First-principles data

rVV10 predicts that Zn6Te5S [Cm] (remark: without LO-TO splitting) has a highest zone-center phonon frequency of 256 cm-1. r2SCAN+D3(BJ) predicts that ZrZn2O4 [Imma] (remark: without LO-TO splitting) has a highest zone-center phonon frequency of 675 cm-1. r²SCAN gives SnAuCu [I4/mmm] (remark: without LO-TO splitting) a highest zone-center phonon frequency of 173 cm-1. MACE-MPA-0 (machine-learned potential) gives IrIn6 [P4/mmm] (at 3 GPa) (remark: without LO-TO splitting) a highest zone-center phonon frequency of 162 cm-1. r2SCAN+D3(BJ) predicts that Sn3NbS8 [P-3m1] (remark: without LO-TO splitting) has a highest zone-center phonon frequency of 342 cm-1. PET-OMat-S (machine-learned potential) gives CuAu2Mg3 [Cmmm] (on the lattice of Mg3Ir2Cu) (remark: without LO-TO splitting) a highest zone-center phonon frequency of 337 cm-1. PET-OMAD-S (machine-learned potential) predicts that AlGaCaS4 [P4/nbm] (on the lattice of SrGaAlS4) (remark: without LO-TO splitting) has a highest zone-center phonon frequency of 474 cm-1. PET-OMAD-S (machine-learned potential) gives Al2RuRh [Fm-3m] (on the lattice of RhCoAl2) (remark: without LO-TO splitting) a highest zone-center phonon frequency of 380 cm-1. MACE-MPA-0 (machine-learned potential) gives NbSe [P-6m2] (remark: without LO-TO splitting) a highest zone-center phonon frequency of 194 cm-1. r²SCAN predicts that AlHg3La [I4mm] (-1% biaxial strain in the (001) plane) (remark: without LO-TO splitting) has a highest zone-center phonon frequency of 298 cm-1. PBEsol predicts that Bi2AlIn [Pmmn] (on the lattice of InAlSb2) (remark: without LO-TO splitting) has a highest zone-center phonon frequency of 245 cm-1. rev-vdW-DF2 predicts that LuCuSe2 [R-3m] (remark: without LO-TO splitting) has a highest zone-center phonon frequency of 301 cm-1. PBEsol gives ZnCuAuRh [Pmmm] (remark: without LO-TO splitting) a highest zone-center phonon frequency of 227 cm-1. MACE-MPA-0+D3(BJ) (machine-learned potential) predicts that Ca2SrO3 [P-3m1] (remark: without LO-TO splitting) has a highest zone-center phonon frequency of 493 cm-1. SevenNet-l3i5 (machine-learned potential) gives Al3Sc2Au2Zn [P-4m2] (remark: without LO-TO splitting) a highest zone-center phonon frequency of 264 cm-1. MACE-MPA-0 (machine-learned potential) predicts that RuNbB [P-62m] (remark: without LO-TO splitting) has a highest zone-center phonon frequency of 506 cm-1. r2SCAN+D3(BJ)-ATM gives Au3TaSSe3 [R3m] (remark: without LO-TO splitting) a highest zone-center phonon frequency of 363 cm-1. MACE-MPA-0 (machine-learned potential) gives wurtzite InP [P63mc] (-1.6% uniaxial strain along [11-20]) (remark: without LO-TO splitting) a highest zone-center phonon frequency of 319 cm-1. Experimentally, unstrained InP (zincblende, F-43m) has a highest zone-centre phonon of 308.2 cm⁻¹ (4.2 K, quoted from earlier work). PBEsol predicts that SbPSe [Immm] (remark: without LO-TO splitting) has a highest zone-center phonon frequency of 484 cm-1. PBEsol predicts that GeSiO4 [Cmmm] (remark: without LO-TO splitting) has a highest zone-center phonon frequency of 871 cm-1. MACE-MPA-0 (machine-learned potential) gives Cu4AgZr [F-43m] (remark: without LO-TO splitting) a highest zone-center phonon frequency of 285 cm-1. PBEsol predicts that Zn6MgSe7 [R3m] (remark: without LO-TO splitting) has a highest zone-center phonon frequency of 327 cm-1. HSE06+D3(BJ) predicts that ZrNb4S9Te [P3m1] (remark: without LO-TO splitting) has a highest zone-center phonon frequency of 426 cm-1. PBEsol predicts that Hg4CdS3Se2 [I4mm] (remark: without LO-TO splitting) has a highest zone-center phonon frequency of 241 cm-1. HISS gives α-Ti (remark: without LO-TO splitting) a highest zone-center phonon frequency of 192 cm-1. PBEsol predicts that AgCuAl2O4 [P-6m2] (remark: without LO-TO splitting) has a highest zone-center phonon frequency of 811 cm-1. r²SCAN predicts that FeMoV2 [Fm-3m] (remark: without LO-TO splitting) has a highest zone-center phonon frequency of 274 cm-1. r²SCAN gives MgBaOPo [P63mc] (remark: without LO-TO splitting) a highest zone-center phonon frequency of 632 cm-1. SevenNet-0 (machine-learned potential) predicts that W6GeSi [Pm-3] (remark: without LO-TO splitting) has a highest zone-center phonon frequency of 210 cm-1. PBEsol gives PbAl2S4 [I422] (remark: without LO-TO splitting) a highest zone-center phonon frequency of 498 cm-1. SevenNet-0 (machine-learned potential) gives Ga4PAs2Sb [I-4] (-3% uniaxial strain along [110]) (remark: without LO-TO splitting) a highest zone-center phonon frequency of 310 cm-1. PBEsol predicts that Sn2ZrHfSe8 [I-4m2] (remark: without LO-TO splitting) has a highest zone-center phonon frequency of 274 cm-1.